With DD-PBE0, we obtain for Cu2 S2 Se2 Si1 Zn1 (#42) (at 2 GPa) a calculated E$_{gap}$ of 1.9 eV.

With HSE06 hybrid DFT, we obtain for Al2 Co3 In1 (#123) (remark: without LO-TO splitting) a maximum zone-center phonon frequency (no LO-TO splitting) of 422 1/cm.

With DFT (PBEsol), we obtain for Al2 In1 N7 Y4 (#160) a formation enthalpy of -1.3 eV atom⁻¹.

With revTPSS, we obtain for Ba1 Ga2 Ni1 (#166) (on the lattice of BaIrGa2) a mean density of states in a window of roughly ±0.2 eV centred on E$_F$ of 0.813 states/eV per atom and a mean Fermi velocity ⟨v$_F$⟩ of 4.039 10⁵ m/s.

Calculations on Al1 Co1 Ir1 Ti1 (#47) (on the lattice of TiCoNiAl) with DFT-LDA yield a mean density of states in a window of roughly ±0.2 eV centred on E$_F$ of 0.739 states/eV per atom, a mean Fermi velocity ⟨v$_F$⟩ of 3.231 10⁵ m/s and a largest atomic spin magnetic moment of 0.025 μB.

Calculations on Ca2 I1 N1 (#194) (at 0.5 GPa) with HSE06 hybrid DFT yield a calculated direct gap E$_g$,dir of 3.504 eV.

Calculations on As4 Pb3 (#215) with AM05 yield a calculated E$_{gap}$ of 0.0 eV.

As measured, MgSiAs2 (I-42d) has a band gap of 1.83 eV. With PBEsol0, we obtain for chalcopyrite magnesium silicon arsenide a calculated direct gap E$_g$,dir of 2.328 eV.